crystal; space group; system; method; remark; result; lab value
Sr3ZrHf2O9; P4/mmm; -; DFT-LDA; -; "calculated density 6.983 g/cm³; mean nearest-neighbour distance 2.203 Å; lattice constant a 4.077 Å; c-axis length 12.23 Å; average of the 12 shortest interatomic distances from the Sr site 2.883 Å"; -
scandium gallium germanide (Sc₃GaGe); Pm3̄m; -; rev-vdW-DF2; -; "longitudinal wave speed cL in a polycrystal 5.348 km/s; isotropic aggregate VS 3.107 km/s; Debye temperature (elastic) 351.1 K"; -
Ag-In-Bi compound AgInBi; Imm2; +2% uniaxial deformation along [010]; GGA-PBEsol; -; "electronic density of states near the Fermi level (within about 0.2 eV) 0.430 states/eV per atom; mean carrier speed at the Fermi energy 9.444 10⁵ m/s; stress along the uniaxial loading direction (positive for tension) 0.521 GPa"; -
CuAl2-type CrSb₂; -; magnetic ordering: ferromagnetic; rSCAN; doubtful: it includes the strain energy of another functional's geometry; E_f 0.2 eV per atom; -
silver cadmium indium antimonide (AgCdInSb₂); Cmc2₁; biaxially strained by +2% in the (001) plane; GGA-PBE; -; "electronic density of states near the Fermi level (within about 0.2 eV) 0.400 states/eV per atom; strain-induced change in total energy 4.592 meV per atom; average in-plane stress (tensile positive) 1.323 GPa"; -
Mg4CdZnO6; P-3m1; -1% uniaxial strain along [11-20]; GGA-PBEsol; -; "hole conductivity effective mass (directional harmonic mean) 1.271 mₑ; strain-induced change in total energy 0.837 meV per atom; stress along the uniaxial loading direction (positive for tension) -2.488 GPa"; -
fluorite-type LuH2; Fm-3m; +1% biaxial strain in the (111) plane, other dimensions held; GGA-PBE; without LO-TO splitting; highest Γ-point phonon frequency 1161 cm^-1; unstrained LuH2 (Fm-3m): highest zone-centre phonon 1200 cm⁻¹ (powder, Raman spectroscopy)
B2 CoFe; Pm3̄m; -; GGA-PBE; -; total magnetic moment per atom 2.2 μ_B/atom; saturation moment per atom 2.35 μB (CsCl type (B2), atomically ordered)
Cr₂TeO₆; P4₂/mnm; biaxially strained by +0.75% in the (001) plane; GGA-PBE; not the ground state; strain along the (001) plane normal -0.435 %; -
LiSbTe2; Pmma; -; GGA-PBEsol; -; "electronic density of states near the Fermi level (within about 0.4 eV) 0.222 states/eV per atom; energy relative to the ordered P3̄m1 structure 49.59 meV per atom"; -
Rb₄CuSbBr₃; P6̄m2; -; GGA-PBE; -; "calculated density 2.978 g/cm³; mean nearest-neighbour distance 3.302 Å; lattice constant a 10.27 Å; c-axis length 4.684 Å; average of the 2 shortest interatomic distances from the Sb site 2.342 Å"; -
aluminum indium phosphide (AlIn₃P₄); P4̄3m; +2% uniaxial deformation along [110]; GGA-PBEsol; -; average volume per atom 24 A^3/atom; -
thallium bismuth chloride (Tl₃BiCl₆); Fm3̄m; -; rSCAN; doubtful: it includes the strain energy of another functional's geometry; E_f -1.1 eV per atom; -
cubic perovskite PbGeO₃; -; -2% uniaxial deformation along [001]; SevenNet-0+D3(BJ) (machine-learned potential); -; "strain-induced change in total energy 2.483 meV per atom; stress along the uniaxial loading direction (positive for tension) -3.500 GPa"; -
L12 Ni3Mn; Pm-3m; -; GGA-PBE; -; average volume per atom 11 A^3/atom; volume 11.60 Å³/atom (diffraction)
tetragonal HfO₂; -; -; AM05; -; computed direct gap Eg,dir 4.644 eV; HfO2 (monoclinic, P21/c): smallest direct gap 5.61 eV (powder, 300 K, diffuse reflectance)
Sb2TaNbSe8; -; sheet; PET-MAD-S 1.6 (machine-learned potential); -; E_f -0.6 eV per atom; -
CoSbS; P2₁3; -2.4% (001) biaxial strain, out-of-plane dimension fixed; PBE0; -; computed band gap Eg 1.9 eV; unstrained CoSbS (Pbca): band gap 0.69 eV (polycrystal, Arrhenius slope of the intrinsic resistivity above 700 K)
ruthenium cobalt silicide (RuCo₃Si₈); Cmmm; -; GGA-PBE; doubtful: it includes the strain energy of another functional's geometry; E_f -0.3 eV per atom; -
CoCu; R-3m; -1.5% uniaxial strain along [11-20]; DFT-LDA; -; "electronic density of states near the Fermi level (within about 0.2 eV) 1.057 states/eV per atom; mean carrier speed at the Fermi energy 3.262 10⁵ m/s; spin polarisation near the Fermi level -65.41 %; maximum atom-resolved spin moment 1.550 μB"; -
InGaAsP; Pmm2; -; PET-OMAD-S (machine-learned potential); -; Debye temperature (elastic) 290.9 K; -
HfN; P63/mmc; -; PET-MAD-S 1.6 (machine-learned potential); -; softest optical mode frequency at q = 0 (negative if unstable) 132.4 cm^-1; -
Y₃Si₆N₁₁; P4bm; -1% uniaxial deformation along [001]; mBJ; -; computed direct gap Eg,dir 4.251 eV; -
La-Ni-Sn compound LaNi₂Sn₂; I4/mmm; -; WC; -; electronic density of states near the Fermi level (within about 0.2 eV) 0.800 states/eV per atom; -
cubic perovskite SrZrO₃; -; -; DFT-LDA; doubtful; hole conductivity effective mass (directional harmonic mean) 1.211 mₑ; -
HgZnTe2; P-4m2; -3% biaxial strain in the (110) plane; GGA-PBE; -; computed band gap Eg 0.0 eV; -
zirconium titanium selenide (ZrTiSe₄); P2/c; -; r²SCAN; -; softest optical mode frequency at q = 0 (negative if unstable) -40.76 cm^-1; -
cesium lithium iron bromide (Cs₄LiFeBr₈); P4/mmm; -; PET-OMat-S (machine-learned potential); -; "GH 3.01 GPa; VRH Young's modulus 7.87 GPa; elastic constant C11 11.46 GPa; elastic constant C12 3.89 GPa; elastic constant C13 3.65 GPa; elastic constant C33 15.85 GPa"; -
tantalum niobium nitride (TaNbN₂); Pmm2; ordered Pmm2 structure with 17% unlike-atom pairs; GGA-PBE; -; average volume per atom 11 A^3/atom; -
tetragonal Ruddlesden-Popper Sr₃Hf₂O₇; -; +1% uniaxial deformation along [110]; GGA-PBEsol; -; average transverse strain -0.280 %; -
L12 Ni₃Fe; Pm3̄m; biaxially strained by +1.6% in the (110) plane; GGA-PBEsol; doubtful; mean carrier speed at the Fermi energy 3.127 10⁵ m/s; -
magnesium zinc oxide (MgZn₃O₄); Cm; -; DFT-LDA; doubtful: it includes the strain energy of another functional's geometry; E_f -2.0 eV per atom; -